Simulation summary

Experiment gives Co2B (I4/mcm) a volume of 8.85 Å³/atom (diffraction). When tetragonal Co₂B (I4/mcm) (no spin) is calculated with PBEsol, the mean atomic volume is 8.3 Å^3/atom.